DFT results

Compound  Space group  Case  Method  Computed band gap [eV]  experiment
ordered Sn0.5Si0.5STe  No. 4  -  DD-r2SCANH  2.48  -
SnCd2Rb2Te4  No. 12  on the lattice of Cs2Cd2SnTe4  HSE06 hybrid DFT  1.59  -
MgPt2Zn3  Cmmm  -  GGA-PBEsol  0.00  -
BiBa2KO  No. 123  on the lattice of KBa2SbO  HSE06 hybrid DFT  0.72  -
ordered In0.75Ga0.25Se0.5S0.5  No. 160  -  MGGAC  1.85  -
InY4Ga3  P4/mmm  -  AM05  0.00  -
TaAgCl6  No. 148  +1.5% biaxial strain in the (0001) plane, other dimensions held  rSCAN  2.29  -
SiI4  I-42m  -  HSE06+D3  3.64  -
HfLi2I6  No. 148  -  GW (G₀W₀@PBEsol)  3.63  -
Rb4HCl3  No. 221  -  HSE06 hybrid DFT  4.27  -
D022 VAl3  I4/mmm  +1.6% uniaxial strain along [100]  HSE06 hybrid DFT  0.00  -
SnTlBr3  No. 161  -  PBEsol+SOC  1.07  -
PbIn2Br2I2  No. 12  -  r2SCANh  2.32  -
kesterite-type SnZnCu2Se4  -  at 1.5 GPa  GW (G₀W₀@r2SCAN)  0.29  SnZnCu2Se4 (kesterite, I-4) at ambient pressure: band gap = 1.0 eV (approximate value)
CuSrSeF  No. 129  -  HISS  2.95  CuSrSeF (P4/nmm): band gap = 2.8 eV (film, UV-vis-NIR optical transmission)
In6WO12  R-3  -1.2% uniaxial strain along [0001]  PBE0  4.47  -